DFT results

Calculations on monoclinic C8H6N2S6 (space group P21/c) (under 1 GPa) with HSE06+D3 yield a lattice parameter along the a axis of 3.986 Å, a unit cell dimension b of 9.829 Å, a lattice parameter c of 14.68 Å, a ρ of 1.871 g/cm3, a mean NN distance of 1.346 Å and a shortest C nearest-neighbour distance of 1.085 Å. In experiments on C8H6N2S6 (P21/c), a = 4.046, b = 9.986, c = 14.858 Å (single crystal, 150 K, single-crystal X-ray diffraction, on the paper's own axes).
Calculations on Mg2MnCl6 (space group C2/m) (spins ferromagnetic) with r2SCAN+rVV10 yield a lattice parameter along the a axis of 13.20 Å, a unit cell dimension b of 3.628 Å, a lattice parameter c of 8.554 Å, a ρ of 2.646 g/cm3, a mean NN distance of 2.498 Å and a lattice angle β of the conventional cell of 104.3 degrees.
Calculations on tetragonal NbCo4Ti5 (space group P4/mmm) (under 6 GPa) with DFT (r2SCAN) yield a lattice parameter along the a axis of 2.951 Å, a lattice parameter c of 15.71 Å, a ρ of 6.893 g/cm3, a mean NN distance of 2.585 Å, a shortest Nb nearest-neighbour distance of 2.849 Å and a longest center-to-vertex distance in the Nb coordination polyhedron of 2.951 Å.
With DFT (r2SCAN), we obtain for hexagonal NbCu2 (space group P6/mmm) a lattice parameter along the a axis of 4.264 Å, a lattice parameter c of 2.579 Å, a ρ of 8.996 g/cm3 and a mean NN distance of 2.501 Å.